First-principles data

Crystal & Space group & Case & Functional & Volume [A^3/atom] & expt. \\
\hline
cubic CdRbF$_{3}$ & Pm-3m, No. 221 & - & r²SCAN+D4 & 17 & - \\
tantalum tungsten carbide (Ta$_{6}$WC$_{7}$) & C2/m, No. 12 & - & LDA & 11 & - \\
β-AlCo & - & at 5 GPa & LDA & 11 & - \\
4H-Ge & P6$_{3}$/mmc, No. 194 & - & PET-OMat-S (machine-learned potential) & 24 & Ge (Fd-3m): volume = 22.63 Å³/atom (298 K, diffraction) \\
gadolinium nickel germanide (Gd$_{3}$NiGe$_{2}$) & Pnma, No. 62 & - & PBE+U & 23 & - \\
PdCs2I6 & I4/mmm & - & WC & 39 & - \\
B1 CeTe & - & - & PW91 & 32 & volume = 31.95 Å³/atom (diffraction) \\
hexagonal La2O3 & P-3m1 & +0.75% uniaxial strain along [1-100] & LDA & 16 & unstrained La2O3 (Ia-3): volume = 18.62 Å³/atom (diffraction) \\